According to DFT-HSE06, spinel Sc2MnS4 (+1.6% uniaxial strain along [001]) has a largest spin moment on one atom of 4.464 μB. In the lab, unstrained Sc2MnS4 (cubic spinel, Fd-3m) shows an ordered moment of 5.27 μB (single crystal, for Mn, 1.38 K, single-crystal neutron diffraction refinement).

According to PBE+D3(BJ), WSnS4 in P-6m2 (remark: without LO-TO splitting) has a top optical phonon of 402 cm⁻¹.

At the DFT (LDA) level, ordered Zr0.25Ti0.75O2 in C2/m (+1% biaxial strain in the (001) plane) shows a longest distance from Zr to its first shell of neighbours of 2.070 Å and a strain normal to the (001) plane of -1.286 %.

According to DFT-PBE, ordered W0.5Mo0.5O3 in P4/n (-0.75% uniaxial strain along [100]) has a lattice constant c of 8.169 Å, a density of 5.523 g/cm³, a mean distance to the nearest neighbour of 1.820 Å, a shortest distance from W to its first shell of neighbours of 1.748 Å, a longest distance from W to its first shell of neighbours of 1.916 Å and a mean transverse strain of 0.082 %.

At the DFT-PBE level, W2TeO9 in P-3m1 (remark: doubtful) shows a hole mass (harmonic mean over directions) of 1.551 m_e.

At the HSE06@PBE level, ordered CdS0.5Se0.5 in P3m1 (P3m1 order with 17% unlike pairs) shows a theoretical band gap of 1.51 eV.

According to HSE06@PBE, Zn2Sn3O8 in P63mc (-2% biaxial strain in the (0001) plane) has a theoretical band gap of 3.41 eV.

At the RPBE level, HfTiO4 in I41/amd shows a theoretical smallest direct gap of 1.424 eV.